Formula, Space group, System, experimental value, Method, Remark, Result
Cu₃NiTi₄, P4mm, -, -, HSE06, -, formation energy -0.17 eV per atom
Ge₄Se₃SnTe₂, R3m, -, -, r²SCAN, -, min. optical phonon freq. at Γ (imag. as negative) 32.98 1/cm
AlB₂InSb₄, Pmm2, -, -, r²SCAN, -, DOS within ~0.2 eV of E_F 0.037 states/eV per atom
cubic F₂Hg, -, -, -, r²SCAN, -, ν_H 0.412; polycrystalline longitudinal elastic wave velocity v_l 3.805 km s⁻¹; isotropic aggregate V_S 1.474 km s⁻¹; Debye temperature from elastic wave velocities 204.7 K
SSc₂Te, R3̄m, constrained to the Y₂TeS lattice, -, HSE06, -, DOS within ~0.2 eV of E_F 0.329 states/eV per atom; avg. Fermi velocity v_F 2.646 10⁵ m/s
CsNaPdH2, R3m, -, -, N12, without LO-TO splitting, highest phonon wavenumber at q = 0 (without LO–TO splitting) 1838 1/cm
InN, F-43m, -, InN (P63mc): volume = 15.39 Å³/atom (diffraction), GGA-PBEsol, -, V/N 15.5 Å³ per atom
TiRuGe, P-6m2, -, -, TPSS, -, V/N 14.9 Å³ per atom
SSeZr, C2/m, -, -, HSE06, -, calculated smallest valence-to-conduction band gap at the same k-point 1.265 eV
AlCZr₂, P6₃/mmc, constrained to the Nb₂AlC lattice, -, HSE06, -, min. optical phonon freq. at Γ (imag. as negative) 86.26 1/cm
MoRu₂Ta₄W, Amm2, -, -, GGA-PBEsol, without LO-TO splitting, highest phonon wavenumber at q = 0 (without LO–TO splitting) 245 1/cm
FNbO₄Zr, P222₁, -, -, HSE06, -, formation energy -3.21 eV per atom
Rb2SnBrI3, Immm, -, -, r2SCAN+D3(BJ)-ATM, -, hole effective mass (harmonic mean over directions) 0.121 m0
CdMg₂Te₅Zn₂, I4̄m2, -, -, OFR2, -, hole effective mass (harmonic mean over directions) 0.335 m0
Si₄TaZr₃, Pm, -, -, r2SCAN-L, -, formation energy -0.74 eV per atom
Al₃As₂P, Imm2, biaxially strained by -3% in the (001) plane, -, r²SCAN, -, "min. optical phonon freq. at Γ (imag. as negative) 97.98 1/cm; κ_l,avg (300 K) 58.29 W m⁻¹ K⁻¹; Tr(κ_L)/3 at 300 K with zero isotopic mass variance 58.29 W m⁻¹ K⁻¹"